Simulation summary

Sb1 Sn1 V3 W13 (I4mm, no. 107) / r2SCAN / heat of formation 0.05 eV per atom
Bi1 O1 Ti2 (Cmcm, no. 63) / r2SCAN / heat of formation -1.42 eV per atom
Ni1 Sc1 Si2 (Cmcm, no. 63) / r2SCAN / heat of formation -0.77 eV per atom
trithallium phosphate (Tl3PO4) (P63, no. 173) / r2SCAN+rVV10 / heat of formation -1.70 eV per atom
Ba1 O7 Pb2 Ti2 (Imm2, no. 44) / r2SCAN / heat of formation -2.65 eV per atom
Cu1 Li3 S2 (Ibam, no. 72) / HSE06 / heat of formation -1.18 eV per atom
Hf12Ti35Si (Amm2) / r2SCAN / heat of formation 0.00 eV per atom
Ca7BeMn8Te8O48 (P3) / HSE06 / heat of formation -1.77 eV per atom
Nb1 Rb1 Se2 (P63/mmc, no. 194) / r2SCAN+rVV10 / heat of formation -1.16 eV per atom
Au3 Ni1 Pb4 Sc4 (P63mc, no. 186) / r2SCAN / heat of formation -0.53 eV per atom
Li1 Si1 Zn1 (P-6m2, no. 187) / r2SCAN / heat of formation -0.20 eV per atom
Co1 Nb1 Ru1 (P63/mmc, no. 194) / r2SCAN / heat of formation -0.17 eV per atom
Nd4 O7 Se3 Si2 (I41/amd, no. 141) / r2SCAN / heat of formation -3.09 eV per atom
lead hafnium oxide (PbHfO3) (R-3c, no. 167) / r2SCAN+U / heat of formation -2.84 eV per atom
Li4 O5 W1 (I4, no. 79) / r2SCAN / heat of formation -2.37 eV per atom
Ca1 Cd1 Ge2 N4 (I-4, no. 82) / r2SCAN / heat of formation -0.41 eV per atom
BaCu3MnN3 (P-6m2) / r2SCAN / heat of formation -0.10 eV per atom
Te4 Ti1 (P4/mcc, no. 124) / r2SCAN / heat of formation -0.46 eV per atom
Cs1 N4 Zr3 (R-3m, no. 166) / r2SCAN / heat of formation -1.53 eV per atom
Ca8 Cu7 F32 Pb1 (Cmmm, no. 65) / r2SCAN+U / heat of formation -3.10 eV per atom
As4 Co1 Fe1 (P2/m, no. 10) / r2SCAN / heat of formation -0.21 eV per atom
magnesium telluride (MgTe) (Fm-3m, no. 225) / r2SCAN+rVV10 / heat of formation -0.99 eV per atom [observed: MgTe (wurtzite, P63mc): formation enthalpy -209.3 kJ/mol, or -1.085 eV/atom (298 K)]
ordered Ba2Hf0.5Ti0.5Se2S2 (Cmmm, no. 65) / r2SCAN / heat of formation -2.13 eV per atom
Cd1 O8 P2 Sr2 (R-3m, no. 166) / r2SCAN / heat of formation -2.75 eV per atom
Fe2 Mo1 O9 Sr3 (C2/m, no. 12) / r2SCAN+U / heat of formation -2.52 eV per atom
ordered GeTe0.5Se0.5 (R3m, no. 160) / HSEsol / heat of formation -0.12 eV per atom
Ni21OsO22 (P-1) / r2SCAN+U / heat of formation -1.12 eV per atom
Ba3 Fe1 O12 W2 (C2/c, no. 15) / r2SCAN+U / heat of formation -2.43 eV per atom
Cr1 O14 Zn13 (P1, no. 1) / PBEsol / heat of formation -1.43 eV per atom
dibarium titanate (Ba2TiO4) (Fmm2, no. 42) / HSE06 / heat of formation -3.09 eV per atom [observed: Ba2TiO4 (P21/c): formation enthalpy -2243 kJ/mol, or -3.321 eV per atom]
C5 Ca2 Mg1 Mn2 N10 (C2/m, no. 12) / r2SCANh / heat of formation -0.69 eV per atom
Ir1 Pt2 (P-3m1, no. 164) / r2SCAN / heat of formation 0.06 eV per atom